| crystal | space group | case | experiment | theory | remark | result |
|---|---|---|---|---|---|---|
| Se | P21 | - | - | rVV10 | - | frequency of the lowest Γ-point optical mode (negative values denote imaginary frequencies) 49.88 cm⁻¹ |
| Fe₃MoSi₂ | P4/mmm, No. 123 | -0.8% uniaxial strain along [001] | - | DFT-PBEsol | - | average volume per atom 11 Å³/atom |
| hexagonal GaS | - | +3% uniaxial strain along [11-20], other dimensions held | unstrained GaS (P63/mmc): band gap 2.5 eV | HSE06+D3 | - | theoretical E_gap 2.3 eV |
| SrCaO2 | P4/nmm | 2 + 2 superlattice | - | RS-DDH | - | theoretical E_gap 5.8 eV |
| A15 IrV₃ | - | +2.4% biaxial strain in the (111) plane | unstrained IrV3 (Pm-3n): volume 13.70 Å³/atom (diffraction) | DFT (r2SCAN) | - | average volume per atom 14 Å³/atom |
| W₂B | I4/mcm, No. 140 | - | volume 12.26 Å³/atom (diffraction) | OFR2 | - | average volume per atom 12 Å³/atom |
| IrTaSi | F4̄3m, No. 216 | - | - | AM05 | - | hole effective mass (harmonic mean over directions) 0.696 m₀ |
| AuAgBa₂O₄ | C2/m, No. 12 | - | - | SevenNet-l3i5 (machine-learned potential) | - | polycrystalline shear modulus in the Voigt-Reuss-Hill approximation 22.43 GPa; polycrystalline Young's modulus (Hill) 60.62 GPa; highest zone-center phonon frequency of the computed cell 524.2 cm⁻¹; ν (Hill average) 0.351; speed of sound (longitudinal, polycrystalline) 3.720 km s⁻¹; transverse acoustic velocity v_T in polycrystalline form 1.780 km s⁻¹ |
| TiAu4 | I4/m | +1.6% biaxial strain in the (110) plane | - | r²SCAN+D3(BJ)-ATM | - | average volume per atom 17 Å³/atom |
| LaTiPt2Ga | I-4m2 | - | - | hybrid DFT (HSE06) | - | ΔE_f -1.1 eV/atom |
| delafossite InCuO₂ | R3̄m, No. 166 | +3.6% shear strain between [11-20] and [1-100] | - | HISS | - | theoretical E_gap 2.7 eV |
| B3Al4P3As4 | R3m | - | - | DFT-PBEsol | without LO-TO splitting | highest optical phonon frequency at Γ 705 cm⁻¹ |
| antifluorite Mg₂Si | - | +1.2% uniaxial strain along [001] | - | DFT (r2SCAN) | - | frequency of the lowest Γ-point optical mode (negative values denote imaginary frequencies) 253.5 cm⁻¹ |
| ZrPdGe | P63mc | - | - | PET-MAD-S 1.6 (machine-learned potential) | - | polycrystalline shear modulus in the Voigt-Reuss-Hill approximation 55.28 GPa; polycrystalline Young's modulus (Hill) 146.4 GPa; elastic stiffness constant C11 227.5 GPa; elastic stiffness constant C12 139.7 GPa; elastic stiffness constant C13 93.08 GPa; elastic stiffness constant C33 171.3 GPa |
| Y₄AsP₂Te | Cmmm, No. 65 | - | - | hybrid DFT (HSE06) | - | bulk modulus B_0 83 GPa |
| ordered In₀.₂₅Ga₀.₂₅Al₀.₅N | R3̄m, No. 166 | +2% biaxial strain in the (0001) plane | - | WC | - | theoretical direct gap E_g,dir 2.090 eV |
| Ti₂S | P6₃/mmc, No. 194 | - | - | DFT-PBEsol | - | frequency of the lowest Γ-point optical mode (negative values denote imaginary frequencies) 110.6 cm⁻¹ |
| SnCdLi₂SeSTe₂ | Cm, No. 8 | - | - | r²SCAN-L | doubtful | hole effective mass (harmonic mean over directions) 0.794 m₀ |
| ordered In₀.₅Al₀.₅P₀.₅Sb₀.₅ | P222₁, No. 17 | on the lattice of InAlAsSb | - | hybrid DFT (HSE06) | - | frequency of the lowest Γ-point optical mode (negative values denote imaginary frequencies) 58.19 cm⁻¹ |
| GaIn₂TeSe₂ | P3m1, No. 156 | +1.6% uniaxial strain along [11-20], other dimensions held | - | HISS | - | theoretical E_gap 0.9 eV |
| Sr3S2Te | P-3m1 | - | - | MVS | - | hole effective mass (harmonic mean over directions) 0.571 m₀ |
| In₂LiAuO₄ | P6̄m2, No. 187 | at 4 GPa | - | DFT-PBEsol | without LO-TO splitting | highest optical phonon frequency at Γ 899 cm⁻¹ |
| wolframite-type MoNiO₄ | - | +1.2% uniaxial strain along [100] | - | r²SCAN+rVV10 | not the ground state | net spin moment 0.3 μB per atom |
| AgAl₂BaGe | I4mm, No. 107 | - | - | DFT (r2SCAN) | - | product of resistivity and electron mean free path along the c direction 200.4 10⁻¹⁶ Ω m² |